Calculated properties

DFT (PBEsol) run on Mo [Im-3m] finished: density of states within about 0.2 eV of the Fermi level = 0.626 states/eV per atom, mean Fermi velocity = 7.924 10⁵ m/s, shear modulus (Hill average) = 125.1 GPa, Young's modulus (Hill average) = 326.5 GPa, elastic constant C11 = 488.1 GPa, elastic constant C12 = 173.2 GPa [experiment: shear modulus 122 GPa (bcc), Young's modulus 325 GPa (bcc), C11 460 GPa (single crystal, 293 K, ultrasonic), C12 163 GPa (body-centered cubic, quoted earlier experiment)]
DFT (r2SCAN) run on HfTi3Si4 [Pm, #6], -2% biaxial strain in the (001) plane finished: density of states within about 0.2 eV of the Fermi level = 0.264 states/eV per atom
DFT (PBEsol) run on TaNiAl2 [I-4m2, #119] finished: density of states within about 0.2 eV of the Fermi level = 0.786 states/eV per atom, mean Fermi velocity = 3.208 10⁵ m/s
DFT-LDA run on CaZn5 [P6/mmm, #191] finished: density of states within about 0.2 eV of the Fermi level = 0.319 states/eV per atom
DFT (r2SCAN) run on Ru2FeV [Fm-3m, #225] finished: density of states within about 0.2 eV of the Fermi level = 0.347 states/eV per atom, mean Fermi velocity = 4.302 10⁵ m/s, spin polarisation near the Fermi level = -25.76 %, largest spin moment on one atom = 3.371 μB
DFT (PBE) run on perovskite-type Mn4C (remark: doubtful) finished: density of states within about 0.2 eV of the Fermi level = 0.780 states/eV per atom, largest spin moment on one atom = 3.321 μB
WC run on In4GaSb5 [R3m, #160] (remark: doubtful) finished: density of states within about 0.2 eV of the Fermi level = 0.025 states/eV per atom
DFT (r2SCAN) run on TiTaC2 [Pmmn, #59], +0.8% uniaxial strain along [100] finished: density of states within about 0.2 eV of the Fermi level = 0.285 states/eV per atom, energy relative to the unstrained cell = 1.156 meV/atom, uniaxial stress, positive in tension = 4.247 GPa
DFT (r2SCAN) run on Ge-II finished: density of states within about 0.2 eV of the Fermi level = 0.368 states/eV per atom, mean Fermi velocity = 14.07 10⁵ m/s
DFT-LDA run on TiPt2NiSi4 [Pm], +1% uniaxial strain along [010] finished: density of states within about 0.2 eV of the Fermi level = 0.572 states/eV per atom
DFT (PBEsol) run on MoNbCN [Pm, #6] finished: density of states within about 0.2 eV of the Fermi level = 0.542 states/eV per atom
rev-vdW-DF2 run on AgZr2 [I4/mmm] finished: density of states within about 0.2 eV of the Fermi level = 0.640 states/eV per atom
DFT (PBEsol) run on LaAu [Cmcm, #63], at 2 GPa finished: density of states within about 0.2 eV of the Fermi level = 0.706 states/eV per atom, mean Fermi velocity = 4.479 10⁵ m/s
DFT (PBE) run on CrReS6 [P4/m, #83], on the lattice of MoReS6 (remark: doubtful) finished: density of states within about 0.2 eV of the Fermi level = 0.493 states/eV per atom
DFT (PBEsol) run on ZrCuSi2 [P4/nmm], -3% biaxial strain in the (001) plane finished: density of states within about 0.2 eV of the Fermi level = 0.353 states/eV per atom, energy relative to the unstrained cell = 23.53 meV/atom, mean in-plane stress, positive in tension = -8.618 GPa
DFT (r2SCAN) run on TaRuCN [P4/mmm, #123], on the lattice of TaNbCN finished: density of states within about 0.2 eV of the Fermi level = 0.693 states/eV per atom, mean Fermi velocity = 3.648 10⁵ m/s